Simulation summary

With B3LYP, we obtain for β-SrCN2 (space group R-3m) (on the r2SCAN structure) a theoretical direct gap E$_{g}$^dir of 5.67 eV.
With PBE0, we obtain for tetragonal CeB$_{4}$ (cerium tetraboride) (space group P4/mbm) a spin contribution to the Ce magnetic moment of 0.00 Bohr magnetons.
With BLYP, we obtain for wolframite-type MgMoO4 (space group P2/c) an optical dielectric constant of 4.71.
Calculations on copper(II) aluminate spinel with rev-vdW-DF2 yield a total magnetic moment per atom of 0.14 μ_B/atom.
With DFT (LDA), we obtain for alpha-uranium disilicide a spin contribution to the U magnetic moment of 1.15 Bohr magnetons.
With hybrid DFT (HSE06), we obtain for orthorhombic Ca$_{2}$CuO$_{3}$ (dicalcium cuprate) (space group Immm) a theoretical direct gap E$_{g}$^dir of 3.69 eV.
Experimentally, V2AlC (P63/mmc) has a longitudinal speed of sound of 7.989 km/s (polycrystal, ultrasonic speeds of sound), a transverse speed of sound of 4.913 km/s (polycrystal, ultrasonic speeds of sound) and a Debye temperature of 696 K (polycrystal, from elastic constants, ultrasonic speeds of sound). With rev-vdW-DF2, we obtain for vanadium aluminium carbide MAX phase a v$_{L}$ of 8.50 km s⁻¹, a transverse sound velocity v$_{t}$ of 5.23 km s⁻¹ and a Debye temperature θ$_{D}$ of 752 K.
In the lab, Sn2S3 (Pnma) shows a formation enthalpy of -263.59 kJ/mol (298 K). Calculations on ottemannite ditin trisulfide (space group Pnma) (structure relaxed with r2SCAN+rVV10) with RPA (remark: from white Sn) yield a heat of formation of -0.55 eV/atom.
With vdW-DF3-opt2, we obtain for grossite (monocalcium dialuminate) a theoretical band gap of 4.03 eV.
Experiment gives Ag5IO6 (R-3c) a band gap of 1.4 eV (optical). Calculations on Ag5IO6 (space group R-3c) (on the r2SCAN structure) with G0W0@HSE06 yield a theoretical direct gap E$_{g}$^dir of 1.67 eV.
Measurements on RbBr (Fm-3m) find a band gap of 7.4 eV (rocksalt). Calculations on rock salt rubidium bromide (structure relaxed with r2SCAN+rVV10) with G0W0@PBE yield a theoretical band gap of 7.13 eV.
In the lab, CrF3 (R-3c) shows a cohesive energy of 4.35 eV per atom (heats of formation). Calculations on rhombohedral CrF$_{3}$ (chromic fluoride) (space group R$\bar{3}$c) with DFT (r2SCAN) yield a cohesive energy of 4.62 eV/atom.